DFT results

With PET-OMAD-S (machine-learned potential), we obtain for rhombohedral ordered Na<sub>0.5</sub>Li<sub>0.5</sub>NbO<sub>3</sub> [R3] a volume per atom of 11.4 Å³/atom.

In the lab, BiOCl (P4/nmm) shows a volume of 18.49 Å³/atom (293 K, diffraction). Calculations on tetragonal BiOCl [P4/nmm] with revPBE+D3(BJ) yield a volume per atom of 18.6 Å³/atom.

With r²SCAN+D3(BJ), we obtain for trigonal HfPtSSe<sub>3</sub> [P3m1] a volume per atom of 22.8 Å³/atom.

With PBE+U, we obtain for triclinic MgVGeO<sub>5</sub> [P-1] a volume per atom of 10.9 Å³/atom.

Calculations on monoclinic RuCo<sub>4</sub>Si<sub>10</sub> [C2/m] (2 GPa) with DFT (PBE) yield a volume per atom of 13.0 Å³/atom.

With SevenNet-0 (machine-learned potential), we obtain for HfZrSi2O8 [I-4m2] a volume per atom of 11.2 Å³/atom.

Calculations on monoclinic Sn<sub>3</sub>Sb<sub>2</sub>Te<sub>6</sub> [C2/m] (+1% biaxial strain parallel to (010)) with PET-OMAD-S (machine-learned potential) yield a volume per atom of 32.2 Å³/atom.

With WC, we obtain for InAlN2 [P3m1] a volume per atom of 13.1 Å³/atom.

Calculations on orthorhombic TiWO<sub>5</sub> [Pmn2<sub>1</sub>] (+0.5% biaxial strain parallel to (001)) with MACE-MPA-0 (machine-learned potential) yield a volume per atom of 13.8 Å³/atom.

With DFT (PBEsol), we obtain for cubic Pr<sub>2</sub>CoTiO<sub>6</sub> [Fm-3m] a volume per atom of 11.0 Å³/atom.

Calculations on orthorhombic RhIrO<sub>4</sub> [Cmmm] (-1% biaxial strain parallel to (100)) with PET-MAD-S 1.6 (machine-learned potential) yield a volume per atom of 10.4 Å³/atom.

With SevenNet-0 (machine-learned potential), we obtain for BaSrTa2O6 [Amm2] a volume per atom of 14.0 Å³/atom.

With MACE-MPA-0 (machine-learned potential), we obtain for tetragonal LuHf<sub>2</sub>TaO<sub>8</sub> [I-4] a volume per atom of 11.5 Å³/atom.

Measurements on Cu2NiSn (Fm-3m) find a volume of 13.26 Å³/atom (diffraction). Calculations on cubic Cu<sub>2</sub>NiSn [F-43m] with r2SCAN meta-GGA yield a volume per atom of 13.5 Å³/atom.

With RPBE, we obtain for MoHg6 [Fm-3m] a volume per atom of 24.1 Å³/atom.

With r2SCAN meta-GGA, we obtain for Sc3In3AlN7 [Cm] a volume per atom of 11.6 Å³/atom.

With DFT (PBEsol), we obtain for CsCl-type cobalt aluminide a volume per atom of 11.2 Å³/atom.

As measured, VN (Fm-3m) has a volume of 8.82 Å³/atom (293 K, diffraction). Calculations on VN [P63/mmc] with DFT (PBE) yield a volume per atom of 8.7 Å³/atom.

With PET-MAD-S 1.6 (machine-learned potential), we obtain for ZrSi3O8 [P-4m2] a volume per atom of 9.9 Å³/atom.

With PET-OMat-S (machine-learned potential), we obtain for trigonal In<sub>3</sub>PAs<sub>2</sub> [P3m1] a volume per atom of 28.6 Å³/atom.

Calculations on cubic Pr<sub>2</sub>NiTiO<sub>6</sub> [Fm-3m] with MACE-MPA-0 (machine-learned potential) yield a volume per atom of 12.1 Å³/atom.

Calculations on Hf2ZrO6 [Immm] (at 3 GPa) with r2SCAN meta-GGA yield a volume per atom of 10.6 Å³/atom.

With WC, we obtain for KLaSn2O6 [P4/mmm] a volume per atom of 13.8 Å³/atom.

In experiments on unstrained GeSe (Pnma), the volume is 22.57 Å³/atom (diffraction). Calculations on orthorhombic germanium selenide (-2% biaxial strain parallel to (100)) with rev-vdW-DF2 yield a volume per atom of 22.8 Å³/atom.

With PBE+D3(BJ), we obtain for trigonal ordered ScTe<sub>0.5</sub>Se<sub>0.5</sub> [P3m1] (-0.8% biaxial strain parallel to (0001)) a volume per atom of 23.6 Å³/atom.

Calculations on trigonal YCuTe<sub>2</sub> [P3m1] (+2.4% biaxial strain parallel to (10-10)) with PET-MAD-S 1.6+D3(BJ) (machine-learned potential) yield a volume per atom of 28.3 Å³/atom.

Experiment gives LaTaO4 (Cmc21) a volume of 13.61 Å³/atom (diffraction). Calculations on monoclinic LaTaO<sub>4</sub> (lanthanum tantalate) [P2/c] with DFT (PBE) yield a volume per atom of 14.0 Å³/atom.

With optB88-vdW, we obtain for ZrPtS4 [C2/m] (-1.5% biaxial strain in the (100) plane) a volume per atom of 20.6 Å³/atom.

With DFT (PBE), we obtain for trigonal NaGe<sub>2</sub> [P-3m1] a volume per atom of 24.4 Å³/atom.

Calculations on Pb2SSe [R-3m] (+0.5% biaxial strain in the (0001) plane) with PET-MAD-S 1.6 (machine-learned potential) yield a volume per atom of 28.3 Å³/atom.

Experimentally, unstrained NbNO (P21/c) has a volume of 10.65 Å³/atom (diffraction). Calculations on tetragonal NbNO [I4<sub>1</sub>md] (ε_[110] = +1%, uniaxial) with PET-OMat-S (machine-learned potential) yield a volume per atom of 13.7 Å³/atom.

In experiments on Ag (Fm-3m) at ambient pressure, the volume is 16.87 Å³/atom (diffraction). Calculations on Ag [Fm-3m] (at 4 GPa) with GFN1-xTB (tight binding) yield a volume per atom of 18.3 Å³/atom.